Simulation summary

SrCO3 (strontium carbonate) (No. 160) by mBJ → computed lowest direct band-gap energy E_dir 7.160 eV
MgSnAsSb (R3m) by HSE → computed lowest direct band-gap energy E_dir 0.631 eV
Ga2AlPAs2 (I-4m2) by HSE → computed lowest direct band-gap energy E_dir 2.246 eV
Ca5OSe4 (No. 119) by LDA → computed lowest direct band-gap energy E_dir 2.710 eV
Sr2MgAs2 (Cmc21) by HSE → computed lowest direct band-gap energy E_dir 1.848 eV
ordered Ba0.5Sr0.5HfO3 (No. 146), strained +1.5% in shear between [0001] and [11-20] by BLYP → computed lowest direct band-gap energy E_dir 4.802 eV
yttrium aluminum selenide YAlSe3 (No. 160) by DD-RSH-CAM → computed lowest direct band-gap energy E_dir 3.080 eV
InAl2P2Bi (I-4m2) by CAM-B3LYP → computed lowest direct band-gap energy E_dir 3.817 eV
ordered Mg0.25Zn0.75S (No. 215), (001) plane strained biaxially by -4.5% by evGW0@PBEsol → computed lowest direct band-gap energy E_dir 3.764 eV [experimental value: Mg0.25Zn0.75S (alloy, P63mc): band gap = 3.95 eV (film, 300 K, optical transmission)]
Sb2S3 (P21/m) by HSE → computed lowest direct band-gap energy E_dir 1.344 eV [experimental value: Sb2S3 (Pnma): smallest direct gap = 1.72 eV (single crystal, optical absorption)]
Ca2OBrI (C2/m) by AM05 → computed lowest direct band-gap energy E_dir 3.976 eV
La2Zr2O5Te2 (No. 139), under 12 GPa by LDA → computed lowest direct band-gap energy E_dir 0.382 eV